1. Rb$_{4}$I$_{3}$Cl (Pm$\bar{3}$m): PET-OMAD-S (machine-learned potential) volume 46 Å³ per atom
2. sphalerite-type cadmium telluride, +1.2% equibiaxial strain in (001): Stillinger-Weber (force field) volume 35 Å³ per atom; vs experiment: unstrained CdTe (F-43m): volume = 34.01 Å³/atom (diffraction)
3. ScAlN2 (R3m), -1.6% uniaxial strain along [1-100]: PBEsol (remark: doubtful) electron effective mass 1.77 electron masses
4. Cu3Au-type SnPt$_{3}$, under 9 GPa pressure: LDA density of states within about 0.2 eV of the Fermi level 0.288 states/eV per atom, mean Fermi velocity 3.300 10⁵ m/s